PBEsol run on barium aluminum tantalate [Fm-3m] finished: shear modulus (Hill average) = 104.6 GPa, Young's modulus (Hill average) = 261.8 GPa, elastic constant C11 = 274.9 GPa, elastic constant C12 = 126.0 GPa, elastic constant C44 = 131.4 GPa
PBEsol run on zircon-type lutetium arsenate finished: shear modulus (Hill average) = 64.14 GPa, Young's modulus (Hill average) = 168.0 GPa, elastic constant C11 = 258.2 GPa, elastic constant C12 = 46.75 GPa, elastic constant C13 = 100.8 GPa, elastic constant C33 = 340.8 GPa
MACE-MPA-0 (machine-learned potential) run on Al5CuNi2 [Pm] finished: shear modulus (Hill average) = 39.43 GPa, Young's modulus (Hill average) = 106.9 GPa, Poisson's ratio (Hill average) = 0.355, longitudinal speed of sound in a polycrystal = 6.005 km/s, transverse speed of sound in a polycrystal = 2.845 km/s, elastic Debye temperature = 400.7 K
PET-OMat-S (machine-learned potential) run on Pd2AuAl [P4/mmm] finished: shear modulus (Hill average) = 46.46 GPa, Young's modulus (Hill average) = 126.0 GPa, elastic constant C11 = 191.9 GPa, elastic constant C12 = 115.1 GPa, elastic constant C13 = 126.6 GPa, elastic constant C33 = 192.3 GPa
PET-OMat-S (machine-learned potential) run on V2GeN [P6_3/mmc] finished: shear modulus (Hill average) = 88.80 GPa, Young's modulus (Hill average) = 228.2 GPa, elastic constant C11 = 275.1 GPa, elastic constant C12 = 124.6 GPa, elastic constant C13 = 126.4 GPa, elastic constant C33 = 285.1 GPa
BEEF-vdW run on WSiGe [P3212] finished: shear modulus (Hill average) = 121.3 GPa, Young's modulus (Hill average) = 300.9 GPa, elastic constant C11 = 348.8 GPa, elastic constant C12 = 75.63 GPa, elastic constant C13 = 130.5 GPa, elastic constant C33 = 376.0 GPa
PBEsol run on Ta4SiCN2 [Pmm2] finished: shear modulus (Hill average) = 128.6 GPa, Young's modulus (Hill average) = 333.2 GPa, Poisson's ratio (Hill average) = 0.296, longitudinal speed of sound in a polycrystal = 5.747 km/s, transverse speed of sound in a polycrystal = 3.096 km/s, elastic Debye temperature = 446.4 K
PET-OMat-S (machine-learned potential) run on Al2YLa5C2 [I4/mmm] finished: shear modulus (Hill average) = 38.21 GPa, Young's modulus (Hill average) = 93.83 GPa, highest zone-centre vibration of the computed cell = 403.8 cm⁻¹, Poisson's ratio (Hill average) = 0.228, longitudinal speed of sound in a polycrystal = 4.548 km/s, transverse speed of sound in a polycrystal = 2.700 km/s
MACE-MPA-0 (machine-learned potential) run on Ag5Sc [P4/mmm] finished: shear modulus (Hill average) = 21.81 GPa, Young's modulus (Hill average) = 59.85 GPa, elastic constant C11 = 90.64 GPa, elastic constant C12 = 85.72 GPa, elastic constant C13 = 65.14 GPa, elastic constant C33 = 92.84 GPa
PET-MAD-S 1.6+D3(BJ) (machine-learned potential) run on Zn2Be2SeS3 [Cm] finished: shear modulus (Hill average) = 47.31 GPa, Young's modulus (Hill average) = 119.2 GPa, highest zone-centre vibration of the computed cell = 587.5 cm⁻¹, energy of mixing from BeZnSe2 and BeZnS2 in the Cm structure = 4.899 meV/atom, Poisson's ratio (Hill average) = 0.260, longitudinal speed of sound in a polycrystal = 6.126 km/s
EAM (force field) run on AgAu2Cu2 [C2/m] (remark: doubtful: it relaxed to a cell whose proportions differ from the given one's by over 8%) finished: shear modulus (Hill average) = 33.37 GPa, Young's modulus (Hill average) = 92.82 GPa, highest zone-centre vibration of the computed cell = 181.4 cm⁻¹, energy of mixing from Au3Cu2 and Ag3Cu2 in the C2/m structure = 0.207 meV/atom, Poisson's ratio (Hill average) = 0.391, longitudinal speed of sound in a polycrystal = 3.665 km/s
PET-OMat-S (machine-learned potential) run on Li3AsO4 [I-42m] finished: shear modulus (Hill average) = 42.82 GPa, Young's modulus (Hill average) = 105.7 GPa, elastic constant C11 = 102.4 GPa, elastic constant C12 = 45.26 GPa, elastic constant C13 = 49.72 GPa, elastic constant C33 = 103.8 GPa
PBEsol run on YCaLiF6 [P3] finished: shear modulus (Hill average) = 42.01 GPa, Young's modulus (Hill average) = 108.0 GPa, elastic constant C11 = 120.0 GPa, elastic constant C12 = 54.90 GPa, elastic constant C13 = 63.39 GPa
PBEsol run on Zn3Mg3S2Te4 [Cm] finished: shear modulus (Hill average) = 17.49 GPa, Young's modulus (Hill average) = 46.77 GPa, Poisson's ratio (Hill average) = 0.337, longitudinal speed of sound in a polycrystal = 4.055 km/s, transverse speed of sound in a polycrystal = 2.010 km/s, elastic Debye temperature = 224.0 K
PET-OMAD-S (machine-learned potential) run on V3ZrC4 [Pm-3m] finished: shear modulus (Hill average) = 169.3 GPa, Young's modulus (Hill average) = 421.1 GPa, elastic constant C11 = 554.8 GPa, elastic constant C12 = 132.5 GPa, elastic constant C44 = 146.1 GPa, Poisson's ratio (Hill average) = 0.243
MACE-MPA-0 (machine-learned potential) run on RhLa2Se [R-3m] finished: shear modulus (Hill average) = 20.38 GPa, Young's modulus (Hill average) = 54.77 GPa, elastic constant C11 = 82.50 GPa, elastic constant C12 = 44.41 GPa, elastic constant C13 = 44.53 GPa, elastic constant C33 = 94.78 GPa
r2SCAN run on La6TeS12 [R-3] finished: shear modulus (Hill average) = 19.32 GPa, Young's modulus (Hill average) = 52.27 GPa, elastic constant C11 = 90.80 GPa, elastic constant C12 = 52.52 GPa, elastic constant C13 = 42.61 GPa, elastic constant C33 = 79.21 GPa
PET-OMat-S (machine-learned potential) run on SnFeMnTa [F-43m] finished: shear modulus (Hill average) = 114.6 GPa, Young's modulus (Hill average) = 292.4 GPa, elastic constant C11 = 362.7 GPa, elastic constant C12 = 143.9 GPa, elastic constant C44 = 118.3 GPa, Poisson's ratio (Hill average) = 0.275
MACE-MPA-0 (machine-learned potential) run on Cd2Na2RbCsO4 [Cm] finished: shear modulus (Hill average) = 10.93 GPa, Young's modulus (Hill average) = 29.90 GPa, highest zone-centre vibration of the computed cell = 445.3 cm⁻¹, Poisson's ratio (Hill average) = 0.368, longitudinal speed of sound in a polycrystal = 3.393 km/s, transverse speed of sound in a polycrystal = 1.550 km/s
PET-MAD-S 1.6 (machine-learned potential) run on Sn2InPtBa [Imm2] finished: shear modulus (Hill average) = 29.99 GPa, Young's modulus (Hill average) = 77.66 GPa, Poisson's ratio (Hill average) = 0.295, longitudinal speed of sound in a polycrystal = 3.497 km/s, transverse speed of sound in a polycrystal = 1.887 km/s, elastic Debye temperature = 209.0 K
PET-OMAD-S (machine-learned potential) run on BaGeS2 [Pm] finished: shear modulus (Hill average) = 19.26 GPa, Young's modulus (Hill average) = 50.15 GPa, Poisson's ratio (Hill average) = 0.302, longitudinal speed of sound in a polycrystal = 3.890 km/s, transverse speed of sound in a polycrystal = 2.073 km/s, elastic Debye temperature = 234.6 K
MACE-MPA-0 (machine-learned potential) run on CoNiCu [Imm2] finished: shear modulus (Hill average) = 81.58 GPa, Young's modulus (Hill average) = 211.6 GPa, Poisson's ratio (Hill average) = 0.297, longitudinal speed of sound in a polycrystal = 5.634 km/s, transverse speed of sound in a polycrystal = 3.027 km/s, elastic Debye temperature = 448.9 K
PET-OMat-S (machine-learned potential) run on GaLiPdBa [R3m] finished: shear modulus (Hill average) = 9.17 GPa, Young's modulus (Hill average) = 25.37 GPa, elastic constant C11 = 67.98 GPa, elastic constant C12 = 42.39 GPa, elastic constant C13 = 19.89 GPa, elastic constant C33 = 44.55 GPa
MACE-MPA-0 (machine-learned potential) run on AuNi5 [P4/mmm] finished: shear modulus (Hill average) = 68.73 GPa, Young's modulus (Hill average) = 183.9 GPa, elastic constant C11 = 318.5 GPa, elastic constant C12 = 118.0 GPa, elastic constant C13 = 166.4 GPa, elastic constant C33 = 196.6 GPa
MACE-MPA-0 (machine-learned potential) run on SnZrHfC [P6_3mc] finished: shear modulus (Hill average) = 96.66 GPa, Young's modulus (Hill average) = 242.4 GPa, elastic constant C11 = 294.3 GPa, elastic constant C12 = 118.9 GPa, elastic constant C13 = 92.14 GPa, elastic constant C33 = 283.8 GPa
PBEsol run on zircon-type LuPO4 [I41/amd] finished: shear modulus (Hill average) = 72.16 GPa, Young's modulus (Hill average) = 187.8 GPa, elastic constant C11 = 294.4 GPa, elastic constant C12 = 33.23 GPa, elastic constant C13 = 104.2 GPa, elastic constant C33 = 381.4 GPa; vs lab value: shear modulus 73.3 GPa (Hill average of elastic constants measured by Brillouin scattering), Young's modulus 192.1 GPa (Hill average of elastic constants measured by Brillouin scattering), C11 320 GPa (Brillouin scattering), C12 36 GPa (Brillouin scattering), C13 115 GPa (Brillouin scattering), C33 382 GPa (Brillouin scattering)
PBEsol run on Sn3CdPb2S6 [C2/m] finished: shear modulus (Hill average) = 24.80 GPa, Young's modulus (Hill average) = 64.40 GPa, Poisson's ratio (Hill average) = 0.298, longitudinal speed of sound in a polycrystal = 3.730 km/s, transverse speed of sound in a polycrystal = 1.999 km/s
PET-OMAD-S (machine-learned potential) run on V4WSc [F-43m] finished: shear modulus (Hill average) = 31.19 GPa, Young's modulus (Hill average) = 88.04 GPa, elastic constant C11 = 204.4 GPa, elastic constant C12 = 146.0 GPa, elastic constant C44 = 32.57 GPa, Poisson's ratio (Hill average) = 0.411
PET-OMAD-S (machine-learned potential) run on CsRbTl2Hg2S4 [P2] finished: shear modulus (Hill average) = 4.80 GPa, Young's modulus (Hill average) = 12.53 GPa, highest zone-centre vibration of the computed cell = 355.8 cm⁻¹, Poisson's ratio (Hill average) = 0.305, longitudinal speed of sound in a polycrystal = 1.730 km/s, transverse speed of sound in a polycrystal = 0.917 km/s
PET-OMat-S (machine-learned potential) run on BaCo2O6 [P-31m] finished: shear modulus (Hill average) = 29.21 GPa, Young's modulus (Hill average) = 78.82 GPa, elastic constant C11 = 150.6 GPa, elastic constant C12 = 77.70 GPa, elastic constant C13 = 57.46 GPa, elastic constant C33 = 112.1 GPa
SevenNet-0 (machine-learned potential) run on PtRhIr2 [I-4m2] finished: shear modulus (Hill average) = 63.44 GPa, Young's modulus (Hill average) = 176.7 GPa, elastic constant C11 = 317.1 GPa, elastic constant C12 = 252.3 GPa, elastic constant C13 = 252.7 GPa, elastic constant C33 = 325.3 GPa
MACE-MPA-0 (machine-learned potential) run on Zn4MgAg [P-6] finished: shear modulus (Hill average) = 23.02 GPa, Young's modulus (Hill average) = 61.05 GPa, highest zone-centre vibration of the computed cell = 210.0 cm⁻¹, Poisson's ratio (Hill average) = 0.326, longitudinal speed of sound in a polycrystal = 3.634 km/s, transverse speed of sound in a polycrystal = 1.846 km/s